DFT results

Compound  Space group  System  Functional  Remark  Result  measured
ordered LaCoZn0.5Cd0.5  P-3m1, #164  -  PBEsol  -  density of states N(E) averaged over approximately E_F ± 0.4 eV 0.967 states/eV per atom  -
thortveitite-type scandium pyrogermanate  C2/m, #12  under 9 GPa  HSE06  -  atomic volume 12 Å³/atom  -
Pt3Co  C2/m, #12  udud magnetic order  AM05  -  calculated VBM–CBM gap 0.0 eV  -
wurtzite-kesterite copper zinc silicon sulfide  -  (001) biaxial strain, ε = -3%  GW (G₀W₀@r2SCAN)  -  calculated lowest direct band-gap energy E_dir 2.711 eV  unstrained Cu2ZnSiS4 (wurtz-stannite, Pmn21): smallest direct gap 3.32 eV (300 K)
C16H28CuN2O2  C2/c, #15  (100)-plane biaxial strain: -2.25%, cell clamped out of plane  Hartree-Fock  -  total magnetic moment per atom 0.0 μB per atom  -
TaS2  Fmm2  started as Fmm2  r2SCAN+rVV10  -  atomic volume 20 Å³/atom  TaS2 (P63/mmc): volume 19.18 Å³/atom (diffraction)
RhLi3O4  I4/mmm, #139  -  HSE06  doubtful: it includes the strain energy of another functional's geometry  ΔE_f -1.1 eV atom⁻¹  -
Ir2Au3PtFe2  Pmmm, #47  (010) biaxial strain, ε = +1.6%  MACE-MPA-0 (machine-learned potential)  -  strain energy 4.499 meV atom⁻¹; average in-plane stress (tensile positive) 2.756 GPa  -
Ac2SiI2  P-3m1  -1% biaxial strain in the (0001) plane  rev-vdW-DF2  -  cell parameter a 4.578 Å; c-axis length 11.10 Å; ρ 6.066 g/cm3; mean nearest-neighbor separation 3.260 Å; smallest first-neighbour distance of actinium 3.162 Å; longest Ac bond length in the first coordination shell 3.406 Å  -
CClN  I4mm, #107  under 1.5 GPa  HSE06+D3  -  volume change -15.90 %  -
CuBC4N4  P-43m  -2% biaxial strain in the (110) plane  r2SCAN  -  atomic volume 15 Å³/atom  -
AgCuNi8La4Sb6  I-42m, #121  -  PBEsol  -  atomic volume 19 Å³/atom  -
AlNi4Sc2Si3  P-4m2, #115  [110], [001] shear strain component = +1.12%  PBEsol  -  density of states N(E) averaged over approximately E_F ± 0.2 eV 0.576 states/eV per atom; strain energy 0.369 meV atom⁻¹; shear stress 0.755 GPa  -
C18H10Cl2N2O4  P21/c, #14  under 2 GPa  BEEF-vdW  without LO-TO splitting  highest-frequency Γ mode without LO–TO splitting 3233 cm⁻¹  -
AlMo3C2 MAX phase  -  -  HSE06  -  bulk modulus B_0 242 GPa  -
WNbS2Se2  P-3m1, #164  -  rVV10  -  density of states N(E) averaged over approximately E_F ± 0.4 eV 0.400 states/eV per atom; Hill shear modulus 28.84 GPa; aggregate Young's modulus Y (VRH) 73.38 GPa; C11 172.8 GPa; C12 50.99 GPa; C13 11.33 GPa  -
C12H14MnN4O14  P-1  at 1 GPa  r2SCAN+rVV10  -  total magnetic moment per atom 0.1 μB per atom  -
Nb2WTaSi4Sb4  I4mm, #107  -  rev-vdW-DF2  -  density of states N(E) averaged over approximately E_F ± 0.4 eV 0.308 states/eV per atom  -
AuCuIn2Pb4  P3m1  -  PET-MAD-S 1.6 (machine-learned potential)  -  bulk modulus B_0 50 GPa  -
CsNaBr2  P4/nmm  -1.5% biaxial strain in the (001) plane  mTASK  -  calculated VBM–CBM gap 8.4 eV  -
VW2HfO8  C222, #21  -  PBEsol  -  ΔE_f -2.4 eV atom⁻¹  -
AuCoFeV  Pmmm, #47  -  PET-OMat-S (machine-learned potential)  -  ΔE_f 0.0 eV atom⁻¹  -
Mg6Si2NF  Fm-3m, #225  -  PBEsol  -  atomic volume 16 Å³/atom  -
Mn4PdFe  Amm2  -  BLYP  doubtful  total magnetic moment per atom 0.2 μB per atom  -